According to HSE06 hybrid DFT, aragonite-type strontium carbonate has a calculated bandgap of 6.44 eV. At the HSE06 hybrid DFT level, Zn4TlP3 [R-3m] shows a calculated bandgap of 0.00 eV. At the r2SCAN+U level, tetragonal zinc manganese tin oxide (ZnMnSnO4) [P4122] shows a calculated bandgap of 0.94 eV. At the r2SCAN+U level, NiIn2GeO6 [P21/c] shows a calculated bandgap of 2.02 eV. At the r2SCANh level, orthorhombic calcium tellurate (CaTeO4) [Pbcn] shows a calculated bandgap of 4.25 eV. At the r2SCAN meta-GGA level, Cd4Se3S [Pmn21] shows a calculated bandgap of 1.22 eV. According to r2SCAN meta-GGA, YPd5Al2 [I4/mmm] has a calculated bandgap of 0.00 eV. At the r2SCAN+rVV10 level, monoclinic copper cadmium gallium sulfide (CuCdGaS3) [Cc] shows a calculated bandgap of 0.84 eV. According to r2SCAN+rVV10, monoclinic lithium strontium rhenium nitride (LiSr2ReN4) [P21/m] has a calculated bandgap of 2.18 eV. At the HSE06 hybrid DFT level, rhombohedral scandium aluminate (ScAlO3) [R-3] shows a calculated bandgap of 6.37 eV. According to r2SCAN meta-GGA, monoclinic scandium hafnium nitride (Sc3Hf3N5) [C2/m] has a calculated bandgap of 0.00 eV. According to DD-r2SCANH with spin-orbit coupling, MgZnTi2O6 [R3] has a calculated bandgap of 5.62 eV. At the optB86b-vdW level, trigonal HgSbAs [P3m1] shows a calculated bandgap of 0.00 eV. According to DD-r2SCANH with spin-orbit coupling, lithiotantite (LiTa3O8) has a calculated bandgap of 5.96 eV. At the r2SCAN meta-GGA level, trigonal calcium magnesium nitride (CaMg2N2) [P-3m1] shows a calculated bandgap of 2.77 eV. When it is measured, the band gap is 3.25 eV (powder, optical reflectance). At the r2SCAN meta-GGA level, trigonal sodium tin oxide (Na2Sn4O9) [P-3c1] shows a calculated bandgap of 2.39 eV.